* aluminum thiophosphate in I-4: optB86b-vdW formation energy -0.61 eV per atom
* LuMoC2 in P63/mmc: r2SCAN formation energy -0.37 eV per atom
* NaBaHg2F5 in I4/mcm: r²SCAN+rVV10 formation energy -2.55 eV per atom
* sinoite (disilicon dinitride oxide): r²SCAN+D4 formation energy -1.88 eV per atom [experiment: formation enthalpy = -887.5 kJ/mol (sinoite, 298.15 K)]
* CaB3C2N in C2: HSE06 formation energy -0.61 eV per atom
* ordered BiIn0.5Al0.5Se3 in Cm: optB86b-vdW formation energy -0.46 eV per atom
* MoN2H2 in R3m: vdW-DF3-opt2 formation energy -0.56 eV per atom
* Li2IrPt in R-3m: r²SCAN+rVV10 formation energy -0.39 eV per atom
* Na2PdAs2 in Cmcm: r²SCAN+rVV10 formation energy -0.50 eV per atom
* ordered Hf0.5Zr0.5OSe in P21: r2SCAN formation energy -2.62 eV per atom
* ordered Hf0.5Ti0.5O2 in Pnc2: r2SCAN formation energy -3.54 eV per atom [experiment: Hf0.5Ti0.5O2 (orthorhombic alpha-PbO2 type, disordered, Pbcn): formation enthalpy = -3.513 eV/atom (powder, 298 K, oxide-melt solution calorimetry with tabulated oxide enthalpies)]
* Li2HgAl in F-43m: PBEsol formation energy -0.34 eV per atom
* LiMg2Ni2Sb2 in I-42d: r2SCAN formation energy -0.45 eV per atom
* dilithium hydrogen phosphate in Pmn21: r2SCAN formation energy -2.24 eV per atom
* LaBi3 in Pm-3m: r²SCAN+rVV10 formation energy -0.64 eV per atom
* Hf4AsSe3 in P-6m2: PBEsol formation energy -1.18 eV per atom